r²SCAN predicts that CsRbZnSe (F-43m) has a mean atomic volume of 37.3 A^3/atom. HSE gives AuIn2 (Fm-3m) a mean atomic volume of 23.8 A^3/atom. Experiment gives it a volume of 22.91 Å³/atom (diffraction).